DFT results

MnAl$_6$ [#63] by r2SCAN meta-GGA => cell volume per atom 14.9 Å³/atom
Ca2Ni6SiC [R-3m] by DFT (PBEsol) => cell volume per atom 13.4 Å³/atom
Fe$_2$Ru$_9$Cu [#123] by DFT (PBEsol) => cell volume per atom 12.7 Å³/atom
Co$_2$NiAl$_3$ [#156] by DFT (PBEsol) => cell volume per atom 12.8 Å³/atom
Bi2TeO6 [Cmce], -2% biaxial strain in the (100) plane by MACE-MPA-0+D3(BJ) (machine-learned potential) => cell volume per atom 13.5 Å³/atom
MgLaPd [#189] by optPBE-vdW => cell volume per atom 24.3 Å³/atom
In$_4$Ga$_2$Se$_5$S [#156], +1.2% uniaxial strain along [1-100] by PET-MAD-S 1.6+D3(BJ) (machine-learned potential) => cell volume per atom 27.3 Å³/atom
Li$_3$AgSc$_8$Ni$_4$ [#139] by r2SCAN meta-GGA => cell volume per atom 18.3 Å³/atom
C15 ZrCo$_2$ by r2SCAN meta-GGA => cell volume per atom 13.3 Å³/atom [experiment: volume = 13.89 Å³/atom (diffraction)]
YTaN$_2$O [#26], at 20 GPa by SOGGA => cell volume per atom 11.3 Å³/atom
ScRhSnAl$_4$ [#123], +1% biaxial strain in the (100) plane by r2SCAN meta-GGA => cell volume per atom 18.1 Å³/atom
NiCuAl [#74] by DFT (PBEsol) => cell volume per atom 12.2 Å³/atom
CdMoF$_6$ [#148], -0.8% biaxial strain in the (0001) plane by DFT (PBEsol) => cell volume per atom 15.2 Å³/atom
Pt$_4$CoCuAl$_6$ [#139], +0.5% biaxial strain in the (001) plane by r2SCAN meta-GGA => cell volume per atom 13.7 Å³/atom
Pt$_4$S$_3$Se$_3$Te$_2$ [#8] by r²SCAN+D3(BJ) => cell volume per atom 20.9 Å³/atom
CoIn$_2$ [#70], at 7.5 GPa by HSE06 hybrid DFT => cell volume per atom 16.8 Å³/atom [experiment: CoIn2 (Fddd) at ambient pressure: volume = 18.46 Å³/atom (diffraction)]
MnP-type PdSi [Pnma], at 3 GPa by DFT-LDA => cell volume per atom 14.1 Å³/atom [experiment: PdSi (Pnma) at ambient pressure: volume = 14.51 Å³/atom (diffraction)]
Ta$_2$Co$_3$NiSi$_6$ [#160] by r2SCAN meta-GGA => cell volume per atom 13.8 Å³/atom
Zr$_2$AuAg [#51] by r2SCAN meta-GGA => cell volume per atom 19.9 Å³/atom
Nb$_2$Pd [#69] by rVV10 => cell volume per atom 17.4 Å³/atom
NaBiS$_2$ [#123] by PET-MAD-S 1.6+D3(BJ) (machine-learned potential) => cell volume per atom 22.4 Å³/atom
MgZn$_2$Te$_3$ [#119] by DFT (PBEsol) => cell volume per atom 29.7 Å³/atom
C$_{13}$H$_{16}$Ru [#2] by rVV10 => cell volume per atom 8.3 Å³/atom [experiment: volume = 8.54 Å³/atom (100 K, diffraction)]
NiIn4 [I4/mmm] by DFT (PBEsol) => cell volume per atom 21.1 Å³/atom
AlAsSSe$_3$ [#1] by DFT (PBEsol) => cell volume per atom 25.3 Å³/atom
Sr$_3$IrC$_3$P$_2$N [#6] by DFT (PBEsol) => cell volume per atom 20.5 Å³/atom
Ba$_2$Ca$_2$LiZn [#38] by DFT-LDA (remark: doubtful: it relaxed to a cell whose proportions differ from the given one's by over 8%) => cell volume per atom 32.9 Å³/atom
C$_6$H$_2$B$_2$Cl$_2$O$_4$ [#2], at 4 GPa by r²SCAN+D3(BJ) => cell volume per atom 10.6 Å³/atom [experiment: C6H2B2Cl2O4 (P-1) at ambient pressure: volume = 13.04 Å³/atom (100 K, diffraction)]
InAl$_5$N$_6$ [#156] by PET-MAD-S 1.6 (machine-learned potential) => cell volume per atom 11.2 Å³/atom
Ir$_3$Rh$_3$Al$_2$ [#47] by MACE-MPA-0 (machine-learned potential) => cell volume per atom 14.3 Å³/atom
PtPdHgIn [#47], at 4 GPa by DFT (PBEsol) => cell volume per atom 16.8 Å³/atom
RbKBi$_2$P$_2$O [#107] by DFT (PBEsol) => cell volume per atom 26.9 Å³/atom